GGA-PBE predicts that trigonal Hf2TiC3 [P-3m1, no. 164] (same cell size and shape as Ta2TiC3) has a DOS within ~0.2 eV of EF of 0.141 states/eV per atom. DFT-LDA predicts that HfTi3N4 [Cmmm] has a DOS within ~0.2 eV of EF of 0.405 states/eV per atom. GGA-PBEsol gives trigonal ordered ZnS0.5Te0.5 [P3m1, no. 156] a volume per atom of 23.5 Å^3/atom. GLLB-SC predicts that SrAlGeH [P3m1] (+1% biaxial strain in the (0001) plane) has a hole effective mass (harmonic mean over directions) of 1.153 m_0. GGA-PBE predicts that hexagonal Ti2AlN [P6_3/mmc, no. 194] (-2.4% (0001) biaxial strain) has a DOS within ~0.2 eV of EF of 0.440 states/eV per atom. Experimentally, BP (F-43m) has a band gap of 2.0 eV (300 K). HSE06 hybrid DFT gives zinc-blende BP [F-43m] a calculated VBM–CBM gap of 2.04 eV. PET-OMAD-S (machine-learned potential) gives orthorhombic Ca2Pd2Cd [Immm, no. 71] a polycrystalline shear modulus in the Voigt-Reuss-Hill approximation of 25.39 GPa, an E_Hill of 67.36 GPa, a Poisson's ratio (Hill) of 0.326, a longitudinal wave velocity of the polycrystalline aggregate of 4.012 km/s, a transverse elastic wave velocity in the polycrystal of 2.037 km/s and a Debye temperature from elastic constants of 242.6 K. GGA-PBEsol predicts that orthorhombic Li2AlZn [Pmma, no. 51] (2/2 superlattice) has a Debye temperature from elastic constants of 500.8 K. GGA-PBE predicts that tetragonal RuIr [P4/mmm, no. 123] has a volume per atom of 14.1 Å^3/atom. PBE0@PBE predicts that SrGaGeH [P3m1] (+1% biaxial strain in the (0001) plane) (remark: doubtful: the step to a band edge, which was taken from another method's bands, may not hold here) has a calculated Eg^dir of 1.548 eV. GGA-PBE predicts that γ-MoC [P-6m2] has a DOS within ~0.2 eV of EF of 0.212 states/eV per atom and a mean carrier speed at the Fermi energy of 5.571 10⁵ m/s. GGA-PBEsol gives tetragonal ordered Sc0.5In0.5N [P-4m2, no. 115] an a-axis lattice constant of 3.494 Å, a cell length c of 4.834 Å, a density of 5.284 g cm⁻³, an average nearest-neighbor distance of 2.107 Å, a d_min(In–first shell) of 2.162 Å and a distance from In to its farthest first-shell neighbor of 2.162 Å. WC predicts that half-Heusler LuNiBi [F-43m] has a volume per atom of 21.0 Å^3/atom. GGA-PBEsol predicts that YGa2 [P6/mmm] (-1.5% biaxial strain in the (11-20) plane) (remark: doubtful: the average over energy may be far from the value at the Fermi level itself, and can even change the other way) has a DOS within ~0.2 eV of EF of 0.425 states/eV per atom. In experiments on TiF2 (Fm-3m), the volume is 11.42 Å³/atom (diffraction). GGA-PBEsol gives cubic TiF2 [Fm-3m, no. 225] a volume per atom of 11.0 Å^3/atom. PET-MAD-S 1.6 (machine-learned potential) gives trigonal BaCa2Sb2 [P-3m1, no. 164] a ΔHf of -1.30 eV/atom. GGA-PBEsol predicts that Cu3Ir [Pm-3m] has a longitudinal wave velocity of the polycrystalline aggregate of 4.822 km/s, a transverse elastic wave velocity in the polycrystal of 2.246 km/s and a Debye temperature from elastic constants of 327.9 K. DFT-LDA gives hexagonal Ti2Ga [P6_3/mmc, no. 194] (-1.5% (0001) biaxial strain) a DOS within ~0.2 eV of EF of 1.049 states/eV per atom, an E(ε) − E(0) of 6.854 meV per atom and an average in-plane stress (tensile positive) of -5.175 GPa. revPBE gives alpha-GeTe [R3m] a calculated Eg^dir of 0.768 eV. As measured, CaS (Fm-3m) at ambient pressure has a volume of 23.03 Å³/atom (diffraction). r2SCAN meta-GGA gives rock-salt CaS [Fm-3m, no. 225] (at 2 GPa) a volume per atom of 22.5 Å^3/atom. GGA-PBEsol predicts that hexagonal SrAgP [P6_3/mmc, no. 194] has a bulk modulus K of 63 GPa. MACE-MPA-0 (machine-learned potential) predicts that tetragonal TaTiRu2 [P4/mmm, no. 123] has a polycrystalline shear modulus in the Voigt-Reuss-Hill approximation of 58.76 GPa, an E_Hill of 162.2 GPa, a c11 of 324.5 GPa, a c12 of 159.5 GPa, a c13 of 203.1 GPa and a c33 of 249.2 GPa. MEAM (force field) predicts that B2 MgY [Pm-3m] (+2.4% uniaxial strain along [110], other dimensions held) has an E(ε) − E(0) of 3.617 meV per atom and a longitudinal stress in uniaxial tension (+) or compression (−) of 1.776 GPa. r2SCAN meta-GGA predicts that rock-salt TiN (under uniaxial strain of -1.2% in the [110] direction) has a lowest optical phonon frequency at Γ (imaginary shown as negative) of 517.1 1/cm.